- tetragonal LiMgRhF6 (lithium magnesium rhodium fluoride) (space group P42nm): r2SCAN meta-GGA calculated minimum direct energy gap 2.62 eV
- triclinic C14H13N5O5 (space group P-1): HSE06 hybrid DFT calculated minimum direct energy gap 2.62 eV, calculated band-gap energy (incl. SOC) 2.57 eV
- perovskite CsCaH3 (space group Pm-3m): HSE06 hybrid DFT calculated minimum direct energy gap 4.30 eV, calculated band-gap energy (incl. SOC) 4.26 eV
- tetragonal ThOTe (space group P4/nmm): HSE06 hybrid DFT calculated minimum direct energy gap 1.42 eV, calculated band-gap energy (incl. SOC) 1.06 eV, calculated spin-orbit-corrected direct band-gap energy 1.06 eV; vs experiment: optical gap 1.45 eV (at an unstated temperature, by optical absorption, on a single crystal)
- tetragonal BiMnPa2O8 (bismuth manganese protactinium oxide) (space group I-4): HSE06 hybrid DFT calculated minimum direct energy gap 1.92 eV, calculated band-gap energy (incl. SOC) 1.87 eV
- cubic LiAu3ZrTe4 (lithium gold zirconium telluride) (space group P-43m): HSE06 hybrid DFT calculated minimum direct energy gap 1.66 eV, calculated band-gap energy (incl. SOC) 1.55 eV, calculated spin-orbit-corrected direct band-gap energy 1.60 eV
- monoclinic Ga2ZrBr4Cl2 (space group C2/m): r2SCAN+rVV10 calculated minimum direct energy gap 2.75 eV
- triclinic NaPuGe2Br8 (space group P-1): r2SCAN+U calculated minimum direct energy gap 1.91 eV, calculated band-gap energy (incl. SOC) 1.73 eV